compound	symmetry	experimental value	functional	result
Zn2ScInS4	R-3m	-	r²SCAN+rVV10	ρ 4.10 g/cm^3; atomization energy per atom 4.01 eV/atom
Cs3Sb2I7Br2	C2	-	r²SCAN	volume per atom 46.5 Å^3/atom
BAsO3	P21	-	r²SCAN, of the electrons alone, at long wavelengths	index of refraction 1.671; Δn 0.192
Ga2S3	C2/m	Ga2S3 (Cc): volume 21.34 Å³/atom (294 K, diffraction)	r²SCAN+rVV10	volume per atom 19.2 Å^3/atom
Sn2SbTe	R-3m	-	r²SCAN, from the optical spectrum	Drude plasma frequency 6.68 eV
Sn3(PO4)F3	R3	-	r²SCAN	ρ 4.41 g/cm^3; energy relative to competing phases -9 meV atom⁻¹; atomization energy per atom 4.64 eV/atom
CaMg2GaN3	Imm2	-	r²SCAN	static k value 12.1
RbLiBr2	Cmc21	-	HSE06	calculated bandgap 5.57 eV